First-principles data

When GaAgPdPt [P4mm] is calculated with optB86b-vdW, the computed band gap is 0.00 eV.
When InNiSc2O6 [R3] is calculated with r2SCAN meta-GGA, the volumetric mass density is 5.251 g/cm³, the nearest-neighbor distance averaged over all atoms is 2.020 Å, the a-axis length is 5.273 Å, the unit-cell edge length c is 14.16 Å and the average of the 6 shortest interatomic distances from the In site is 2.187 Å.
We ran rev-vdW-DF2 on SiP2O6F2 [P-3] (-1.5% (0001) biaxial strain) and found that its ΔE vs. the undeformed cell is 2.566 meV per atom and its direction-averaged in-plane stress σip (positive for tension) is -2.086 GPa.
When alpha-UNa2O4 ([100]–[010] shear strain: +4.5%) is calculated with r2SCAN+D3(BJ)-ATM, the computed minimum direct band gap is 2.153 eV.
When Cd2ZnV [P4/mmm] is calculated with r2SCAN meta-GGA, the reflectivity at 589 nm is 42.03 %, the index of refraction at 589 nm is 3.228, the Im(ñ) at 589 nm is 2.097, the index of refraction at 193 nm is 0.637 and the Im(ñ) at 193 nm is 2.435.
We ran DFT (PBEsol) on Ni2YP2 [Fddd] (at the lattice parameters of YNi2B2) and found that its density of states N(E) averaged over approximately EF ± 0.2 eV is 0.386 states/eV per atom.
We ran DFT (PBEsol) on SrFeAlSe4 [P4/nbm] (at 3 GPa) and found that its density of states N(E) averaged over approximately EF ± 0.4 eV is 0.454 states/eV per atom, its spin polarisation near the Fermi level is -14.46 %, its largest on-site spin moment is 3.350 Bohr magnetons, its MCA energy (positive for easy-axis anisotropy) is -0.169 meV per atom, its MAE per unit volume (positive for easy-axis anisotropy) is -1.148 MJ/m³ and its element-resolved orbital moment for the most magnetic element is 0.068 Bohr magnetons.
When Ru3VNbSi2 [R3m] is calculated with r2SCAN meta-GGA (remark: doubtful: the gap is so narrow that the bands may be crossed or inverted), the computed minimum direct band gap is 0.696 eV.
When Fe2Na2OSe2 [I4/mmm] (parallel spin alignment) is calculated with r2SCAN meta-GGA, the computed band gap is 0.00 eV.
We ran DFT (PBEsol) on Pd4NiIr [Amm2] (+0.75% (001) biaxial strain) and found that its average volume per atom is 14.0 Å³ per atom.
When ordered Si1.5Sn0.5C [P3m1] is calculated with DFT (PBEsol), the ΔHf is 0.41 eV atom⁻¹.
When Ba4HgPb2 [R-3m] is calculated with TASK, the computed band gap is 0.77 eV.
We ran DFT (PBEsol) on InKF3 [R3] and found that its minimum optical phonon frequency ω_min at the Γ point (imaginary modes negative) is 62.18 cm-1, its mean high-frequency relative permittivity is 2.693, its orientationally averaged refractive index in the long-wavelength limit is 1.641 and its birefringence (ne − no) is 0.000.
When WGe2 [I4/mmm] (-1.2% (110) biaxial strain) is calculated with DFT (PBEsol), the average volume per atom is 14.6 Å³ per atom.
When CsTlZn2Sb2 [P-3m1] is calculated with MACE-MPA-0 (machine-learned potential), the single-crystal elastic constant C44 is 11.79 GPa, the ν (Hill average) is 0.273, the aggregate compressional wave velocity VP is 2.772 km s⁻¹, the polycrystalline transverse sound velocity is 1.548 km s⁻¹ and the Debye temperature from elastic constants is 158.4 K.
We ran TM on Cr2TaMoC4 [Cm] and found that its density of states N(E) averaged over approximately EF ± 0.4 eV is 0.540 states/eV per atom.
We ran r2SCAN meta-GGA on Ga4InCuSe8 [P-42m] and found that its average volume per atom is 24.7 Å³ per atom.
When SnAu2Cu2 [P3m1] is calculated with MS0, the average volume per atom is 16.6 Å³ per atom.
We ran PBEsol0 on S [C2/c] (under an applied pressure of 6 GPa) and found that its computed minimum direct band gap is 3.626 eV.
We ran AM05 on Co3IrZr2 [R-3m] (remark: doubtful: it includes the strain energy of another functional's geometry) and found that its ΔHf is -0.49 eV atom⁻¹.
We ran rMS-RPBEl on L12 TiPt3 [Pm-3m] and found that its average volume per atom is 14.9 Å³ per atom. Experimentally, TiPt3 (Pm-3m) has a volume of 14.80 Å³/atom (diffraction).
We ran DSH on ZnBa2O3 [Immm] (+2% [100] uniaxial strain) and found that its computed band gap is 3.16 eV.
We ran HSE06+D3 on SiI3At [Pmn21] and found that its a-axis length is 9.208 Å, its cell parameter along the b axis is 7.365 Å, its unit-cell edge length c is 7.211 Å, its volumetric mass density is 4.202 g/cm³, its nearest-neighbor distance averaged over all atoms is 2.453 Å and its shortest center-to-vertex distance in the Si coordination polyhedron is 2.433 Å.
We ran r2SCAN meta-GGA on SnGe3Se3Te [Amm2] (-1% (100) biaxial strain) and found that its optical absorption threshold at 10 per micron is 0.955 eV, its reflectivity at 589 nm is 67.17 %, its index of refraction at 589 nm is 4.953, its Im(ñ) at 589 nm is 4.991, its index of refraction at 193 nm is 1.223 and its Im(ñ) at 193 nm is 1.789.